Calculated properties

MnF2 in No. 137 by r2SCAN+U => largest local moment 4.31 μ_B, magnetic polarization J 0.00 T, energy gain of the FM state over the most stable alternative spin configuration -8 meV per magnetic atom [expt.: MnF2 (P42/mnm): ordered moment = 5.12 μB (for Mn, neutron powder diffraction)]
CsAg3S2 in No. 12 by HSE06 => calculated electronic band gap 1.31 eV